{"formula": "Cd4ZnO5", "sg": "#160", "case": "at 4 gigapascals", "xc": "HSE06 hybrid DFT", "computed minimum direct band gap [eV]": 1.049, "median photon energy of the optical transitions [eV]": 5.060, "expt.": "Cd0.8Zn0.2O (alloy, Fm-3m): optical gap = 2.52 eV (film, Optical gap)"}
{"formula": "AgSc2AlO5", "sg": "P3m1", "xc": "B3LYP", "computed minimum direct band gap [eV]": 1.919, "median photon energy of the optical transitions [eV]": 9.191}
{"formula": "C14H10", "sg": "P21", "case": "at 3 GPa", "xc": "N12-SX", "computed minimum direct band gap [eV]": 3.356}
{"formula": "La3NbO7", "sg": "#62", "case": "+2.4% equibiaxial strain in (100), other strain components zero", "xc": "GW (G0W0 from r2SCAN)", "computed minimum direct band gap [eV]": 4.794}
{"formula": "C8H18N2Se4", "sg": "#12", "xc": "HSE12s", "computed minimum direct band gap [eV]": 2.578}
{"formula": "BaPdS3", "sg": "#194", "xc": "PBE0", "computed minimum direct band gap [eV]": 1.787}
{"formula": "Hg3Bi2S2Cl8", "sg": "C2/m", "case": "+1.6% biaxial strain in the (100) plane", "xc": "r2SCAN+rVV10", "computed minimum direct band gap [eV]": 3.402, "expt.": "unstrained Hg3Bi2S2Cl8 (C2/m): band gap = 3.26 eV (optical measurement)"}
{"formula": "C5H3ClN2O2", "sg": "#1", "case": "at 4 gigapascals", "xc": "DD-r2SCANH+SOC", "computed minimum direct band gap [eV]": 4.782, "median photon energy of the optical transitions [eV]": 10.57}
{"formula": "Ga3Al2AsNP3", "sg": "#20", "case": "+1.5% equibiaxial strain in (001), other strain components zero", "xc": "HSE06 hybrid DFT", "computed minimum direct band gap [eV]": 1.854}
{"formula": "CuAlSnSe4", "sg": "#74", "xc": "TASK", "computed minimum direct band gap [eV]": 0.569}
{"formula": "K2BaSnI6", "sg": "#146", "case": "at 1 gigapascals", "xc": "r2SCAN meta-GGA", "computed minimum direct band gap [eV]": 3.238}
{"formula": "Cs2AgBr7", "sg": "I4/mmm", "case": "on the lattice of Rb2AgBr7", "xc": "HSE06 hybrid DFT", "computed minimum direct band gap [eV]": 1.312, "m_h* (harmonic average over directions) [mₑ]": 0.564}
{"formula": "C13H10N4O5", "sg": "#5", "case": "at 0.5 gigapascals", "xc": "HSE06+D3(BJ)", "computed minimum direct band gap [eV]": 2.901}
{"formula": "Ga4Al2PSb5", "sg": "#146", "case": "-1.5% biaxial strain parallel to (10-10)", "xc": "r2SCANh", "computed minimum direct band gap [eV]": 0.731}
{"formula": "1T-hafnium diselenide", "case": "+3% strain applied along the [1-100] axis", "xc": "r2SCAN+D3(BJ)", "computed minimum direct band gap [eV]": 1.560, "expt.": "unstrained HfSe2 (1T, P-3m1): smallest direct gap = 2.02 eV (reflectivity)"}
{"formula": "C7H6N4Te", "sg": "#2", "xc": "PBE0", "computed minimum direct band gap [eV]": 3.057}